Bi2Te3 (space group R-3m), neutral V_Bi, 35-atom simulation cell, +1% equibiaxial strain parallel to (0001) by PBE => calculated largest gap near E_F 0.479 eV, calculated ε(lowest unoccupied) − ε(highest occupied) 0.000 eV [measured: undoped Bi2Te3 (tetradymite-type, R-3m): band gap = 0.13 eV (300 K)]
ilmenite-type MgGeO3 (space group R-3), neutral V_Mg, 40-atom cell, μ_i = μ_i(pure element) by PBEsol => formation enthalpy 9.1 eV
AlGa5As6 (space group P31m) by revPBE+D3(BJ) => calculated band gap 0.7 eV
LaPtGe (space group I41md), (110) face, film 6.1 angstroms in thickness by PBE => mean NN distance 2.645 Å, film thickness (nucleus to nucleus) 4.538 Å, shortest interatomic distance 2.458 Å
Nb4FeSi (space group P4/mcc), Sn_Si, substitution level 1/4 by PBE => energy of substitution 2.1 eV
Ga5P2As3 (space group Imm2) by HSE06@PBE => calculated band gap 1.8 eV [measured: GaAs0.6P0.4 (alloy, F-43m): band gap = 1.91 eV (300 K)]
TiN, (001) face, film 16.8 angstroms in thickness by MEAM (force field) => surface formation energy 2.3 J/m²
RuCuAl4 (space group I422), (100) surface, 11.9 Å film by PET-MAD-S 1.6 (machine-learned potential) => surface formation energy 2.0 J/m²
SnC (space group C2/m) by PET-OMat-S (machine-learned potential) => V/N 17 A^3/atom
GeAs3 (space group Im-3m) by PBE => Voigt–Reuss–Hill shear modulus 52.55 GPa, Hill Young's modulus E_H 127.8 GPa
perovskite BaZrS3 (space group Pnma) by r²SCAN => calculated band gap 1.4 eV [measured: band gap = 1.92 eV (single crystal, 295 K, band-to-band photoluminescence)]
Au5Sb (space group R32) by PBE (remark: doubtful) => electronic density of states near the Fermi level (within about 0.4 eV) 0.313 states/eV per atom
Ga3P2As (space group P3m1), (11-20) face, film 3.9 angstroms in thickness by HSE06@PBE => electron affinity 3.4 eV
Si, (110) face, H-capped slab of thickness 11.5 Å by revTPSS => IP 4.8 eV
c-BP, (110) face, film 6.4 angstroms in thickness by AM05 (remark: doubtful: it includes the strain energy of another functional's geometry) => surface formation energy 2.2 J/m²
NbSe2 (space group P63/mmc), 2D sheet, number of layers: 3 by r²SCAN => work function φ 5.7 eV [measured: NbSe2 (P63/mmc): work function = 5.9 eV]